At the SevenNet-l3i5 (machine-learned potential) level, C15 TaV2 [Fd-3m, No. 227] (at p = 6 GPa) shows an average volume per atom of 15 Å³ per atom. In experiments on TaV2 (Fd-3m) at ambient pressure, the volume is 15.29 Å³/atom (diffraction).
At the DFT-PBEsol level, MoSiC2 [R3m, No. 160] shows an average volume per atom of 11 Å³ per atom.
At the DFT-PBEsol level, ZnSe (biaxially strained by +0.8% in the (001) plane) shows an average volume per atom of 23 Å³ per atom. As measured, unstrained ZnSe (F-43m) has a volume of 22.76 Å³/atom (diffraction).
At the DFT-PBEsol level, InBN2 [P-4m2, No. 115] (biaxially strained by -2% in the (001) plane) shows an average volume per atom of 10 Å³ per atom.
At the DFT-PBE level, WC-type VN [P-6m2] shows an average volume per atom of 9 Å³ per atom. In the lab, VN (Fm-3m) shows a volume of 8.77 Å³/atom (diffraction).
According to DFT (LDA), half-Heusler TiNiGe [F-43m, No. 216] (at p = 12 GPa) has an average volume per atom of 13 Å³ per atom.
At the DFT-PBE level, Hf3NbB8 [P6/mmm] shows an average volume per atom of 10 Å³ per atom.
According to DFT-PBE, ZnTe [F-43m] (at 4.5 GPa) has an average volume per atom of 27 Å³ per atom. Measurements on ZnTe (F-43m) at ambient pressure find a volume of 28.22 Å³/atom (diffraction).
According to RPBE, TaWAl4 [P4/mmm] has an average volume per atom of 16 Å³ per atom.
According to DFT-r2SCAN, Ti3Ni2 [P-3m1, No. 164] (remark: doubtful) has an average volume per atom of 15 Å³ per atom.
At the PBE+D3 level, MgO shows an average volume per atom of 10 Å³ per atom. Experimentally, it has a volume of 9.34 Å³/atom (296 K, diffraction).
According to DFT-PBEsol, Zn4Te3O [P-43m, No. 215] has an average volume per atom of 23 Å³ per atom.
At the PET-MAD-S 1.6 (machine-learned potential) level, rutile MgF2 shows an average volume per atom of 11 Å³ per atom. When MgF2 (P42/mnm) is measured, the volume is 10.88 Å³/atom (diffraction).
According to DFT-PBE, LiNO3 [R-3c] has an average volume per atom of 10 Å³ per atom.
According to PET-OMat-S+D3(BJ) (machine-learned potential), LaSCl [P4/nmm, No. 129] has an average volume per atom of 23 Å³ per atom. In the lab, LaSCl (Pbcm) shows a volume of 28.01 Å³/atom (diffraction).
At the non-SCC DFTB (tight binding) level, cubic BN (biaxially strained by -1% in the (111) plane) shows an average volume per atom of 6 Å³ per atom. In experiments on unstrained BN (F-43m), the volume is 5.91 Å³/atom (diffraction).